Calculated properties

HSE gives Sc₄AsSb₃ (space group Cmmm, No. 65) a Θ_D (elastic) of 330.3 K.
GGA-PBEsol predicts that ScRhZn4 (space group F-43m) (remark: doubtful) has a mean clamped-ion dielectric constant of 28.95 and a static refractive index n(0) averaged over directions of 5.381.
r2SCAN+D3(BJ) predicts that PtSSe (space group R-3m, No. 166) (applied [1-100]–[0001] shear of +1.8%) has a ⟨d_NN⟩ of 2.435 Å, a shortest S–neighbor distance in the first coordination shell of 2.410 Å and a longest S–neighbour distance in the first coordination sphere of 2.412 Å.
PET-OMAD-S (machine-learned potential) predicts that Cd₂Br₃Cl₃ (space group C2, No. 5) (P = 1 GPa) has a volume of 28.3 Å³ per atom.
SevenNet-0 (machine-learned potential) predicts that BeTe (space group P4₂/mnm, No. 136) (remark: without LO-TO splitting) has a highest Γ-point phonon frequency of 509 cm^-1. Experiment gives BeTe (F-43m) a highest zone-centre phonon of 461 cm⁻¹ (film, Raman scattering).
GGA-PBEsol gives BeCd₂ZnTe₄ (space group R3m, No. 160) (+3% (0001) biaxial strain, out-of-plane dimension fixed) a strain energy E_s of 15.74 meV/atom and a mean biaxial stress (tension positive) of 2.682 GPa.
PET-OMat-S (machine-learned potential) gives CuAgHgSnSe₂Te₂ (space group C2, No. 5) (-0.8% equibiaxial strain in (010)) (remark: without LO-TO splitting) a highest Γ-point phonon frequency of 192 cm^-1.
rev-vdW-DF2 predicts that Ag₂CdGeSe₄ (space group I-4, No. 82) (remark: doubtful: it includes the strain energy of another functional's geometry) has a formation energy of -0.25 eV atom⁻¹.
HSE predicts that wurtzite ZnO (space group P6₃mc, No. 186) (applied [1-100]–[11-20] shear of +1.5%) has a theoretical min. direct gap of 2.490 eV, a strain energy E_s of 0.384 meV/atom and a shear stress of 0.687 GPa. As measured, unstrained ZnO (hexagonal, P63mc) has a band gap of 3.35 eV.
r²SCAN gives Ti₂TaSi₂ (space group P4/mbm, No. 127) a N(E) within ~0.2 eV of E_F of 0.406 states/eV per atom.
GGA-PBEsol gives Sr₂TiSnO₆ (space group C2/m, No. 12) a formation energy of -2.78 eV atom⁻¹.
rVV10 predicts that Pb2SnCl6 (space group R-3m) has a theoretical VBM–CBM gap of 2.10 eV.
GGA-PBEsol predicts that Ru₆GeSi₂ (space group P-6, No. 174) has a N(E) within ~0.2 eV of E_F of 0.741 states/eV per atom, a Voigt–Reuss–Hill shear modulus of 102.7 GPa, an E_VRH of 272.1 GPa, an elastic modulus C11 of 380.2 GPa, an elastic modulus C12 of 232.2 GPa and an elastic modulus C13 of 179.4 GPa.
r²SCAN gives Fr2BaSrF6 (space group Fm-3m) (+2% biaxial strain in the (111) plane, other dimensions held) a theoretical VBM–CBM gap of 6.19 eV.
r²SCAN gives SrCdIn2Sn (space group I4mm) a product of resistivity and electron mean free path along the c direction of 55.93 10⁻¹⁶ Ω m².
r²SCAN predicts that Sr₃CaBr₈ (space group I4/mmm, No. 139) (remark: doubtful) has a hole conductivity effective mass (directional harmonic mean) of 0.831 m₀.
GGA-PBEsol predicts that ZrAuAl (space group P6₃/mmc, No. 194) (under uniaxial strain of +1.5% in the [11-20] direction) (remark: without LO-TO splitting) has a highest Γ-point phonon frequency of 315 cm^-1.
rev-vdW-DF2 predicts that MoPt₂Se₄Te₂ (space group C2/m, No. 12) has a N(E) within ~0.2 eV of E_F of 0.405 states/eV per atom, a spin polarisation in the vicinity of the Fermi level of 44.61 % and a max. atomic spin moment m_s of 1.906 μB.
GGA-PBEsol gives Pb3CdSnS5 (space group R3m) (-1% uniaxial strain along [0001]) a theoretical VBM–CBM gap of 0.18 eV.
HSE gives Mn₄GaAl (space group Cmmm, No. 65) a lowest zone-center optical phonon frequency (negative if imaginary) of -455.4 cm^-1.
GGA-PBEsol gives NiAs-type AuSn (under uniaxial strain of +0.5% in the [0001] direction) a volume of 22.6 Å³ per atom. In the lab, unstrained AuSn (P63/mmc) shows a volume of 22.35 Å³/atom (diffraction).
r²SCAN predicts that Na₄Au₂PSb (space group Amm2, No. 38) has a formation energy of -0.55 eV atom⁻¹.
r²SCAN predicts that Ga₂AsSb (space group P-4m2, No. 115) (+2.25% equibiaxial strain in (001)) has a strain along the (001) plane normal of -2.006 %.
r²SCAN predicts that LaInSe₃ (space group P2₁/m, No. 11) has a K_0 of 39 GPa.